Q: What does PBEsol+SOC give for the (110) surface of TiAu3Zn2 (P4/mmm) (4.3 Å film)?
A: The magnetic moment is 0.22 Bohr magnetons per atom.

Task: estimate the r²SCAN+rVV10 result for a cobalt-on-silicon substitution (CoSi) in Al3Fe2Si (Fd-3m) (1 in every 4 substituted) (remark: doubtful).
Answer: energy of substitution 1.07 eV

Q: What does r²SCAN+SOC give for a mercury-on-aluminum substitution (HgAl) (site 1 of 3) in Al4La2MgZn3 (C222) (1 in every 12 substituted)?
A: The mean density of states in a window of roughly ±0.4 eV centred on EF is 0.330 states/eV per atom.

Task: estimate the DFT-PBEsol result for the (101) surface of Sr5Ca (P4/mmm) (13.2 Å film).
Answer: WF 2.56 eV

Task: estimate the r²SCAN+D3(BJ) result for a sheet of Br2FY (Immm) (layer number N = 1).
Answer: E_vac − E_CBM 3.52 eV

Task: estimate the DFT-PBEsol result for the (001) surface of LaIrGe (P213) (9.7 Å film).
Answer: WF 3.55 eV

Q: What does DFT (r2SCAN) give for a neutral platinum vacancy (VPt) (site 2 of 7) in Pt13Rh3 (Amm2) (32 atoms per supercell)?
A: The mean density of states in a window of roughly ±0.4 eV centred on EF is 1.506 states/eV per atom.

Task: estimate the SOGGA11 result for CaGa4Ru4Sr7 (R3m).
Answer: calculated energy gap 0.00 eV

Task: estimate the rev-vdW-DF2 result for the Hf2Mo3Si4 (010) surface (P2_1/c) (thickness t = 13.4 Å).
Answer: WF 4.13 eV

Q: What does WC give for the GaNbZn (100) surface (P4/nmm) (thickness t = 9.2 Å)?
A: The calculated energy gap is 0.00 eV.

Task: estimate the HSEsol result for the (110) surface of VW3Cr4 (P4/mmm) (10.5 Å film) (remark: doubtful: it includes the strain energy of another functional's geometry).
Answer: specific surface energy 3.94 J m-2

Task: estimate the hybrid DFT (HSE06) result for the (100) surface of ZnTa2O6 (Imm2) (11.3 Å film).
Answer: calculated energy gap 5.17 eV
As measured, bulk ZnTa2O6 (Pbcn) has a band gap of 4.36 eV.

Q: What does DFT (r2SCAN) give for the AsIn4PSb2 (11-20) surface (P3m1) (thickness t = 6.6 Å)?
A: The nearest-neighbor distance averaged over all atoms is 2.666 angstrom, the film thickness (nucleus to nucleus) is 5.199 angstrom and the min. internuclear distance is 2.504 angstrom.

Task: estimate the r²SCAN+SOC result for a bismuth-on-copper substitution (BiCu) in Cu3Au-type Cu3Pt (1 in every 24 substituted) (remark: doubtful: it includes the strain energy of another functional's geometry).
Answer: energy of substitution 1.16 eV

Q: What does DFT (r2SCAN) give for a neutral oxygen vacancy (VO) (site 2 of 4) in FeLiO4Si (Pc) (28 atoms per supercell)?
A: The total spin moment per cell is 20 Bohr magnetons and the highest spin moment of any atom is 3.892 Bohr magnetons.

Task: estimate the DFT (r2SCAN) result for a titanium-on-hafnium substitution (TiHf) (8-fold site) in Ge3Hf5 (P6_3/mcm) (10% Ti-doped).
Answer: unit-cell parameter a 7.921 angstrom, lattice constant c 5.483 angstrom, average of the 8 shortest interatomic distances from the doping site 2.760 angstrom and change in average atomic volume -1.806 %

Task: estimate the DFT (LDA) result for a sheet of C12Li (P6/mmm) (2L) (remark: doubtful).
Answer: WF 3.64 eV

Task: estimate the r²SCANh result for AlNbO4 (P2/c).
Answer: calculated widest band gap in the vicinity of the Fermi level 4.550 eV and calculated E_LUMO − E_HOMO 4.550 eV

Task: estimate the TASK result for a selenium-on-chlorine substitution (SeCl) in Ag2Cl4Zn (I-4) (12.5% Se-doped).
Answer: total spin moment per cell 0.996 Bohr magnetons

Q: What does BEEF-vdW give for a phosphorus-on-oxygen substitution (PO) in anticotunnite Li2O (1 in every 16 substituted)?
A: The calculated widest band gap in the vicinity of the Fermi level is 3.865 eV and the calculated E_LUMO − E_HOMO is 0.593 eV.
In experiments on undoped Li2O (Fm-3m), the band gap is 8.0 eV.

Task: estimate the vdW-DF3-opt2 result for a rhenium-on-lithium substitution (ReLi) in ferroelectric LiO3Ta (1 in every 8 substituted) (remark: doubtful: it includes the strain energy of another functional's geometry).
Answer: energy of substitution 5.33 eV

Q: What does DFT-PBEsol give for a sheet of Ge4SSe3?
A: The unit-cell parameter a is 3.897 angstrom, the b is 8.124 angstrom and the vertical distance between the top and bottom atoms is 2.654 angstrom.

Task: estimate the hybrid DFT (HSE06) result for the BaHfSe3 (010) surface (Cmcm) (thickness t = 10.7 Å).
Answer: specific surface energy 0.23 J m-2

Q: What does DFT-PBEsol give for Pt2Ni5 (I4/mmm) (remark: without LO-TO splitting)?
A: The ω_max(Γ) is 273 cm⁻¹.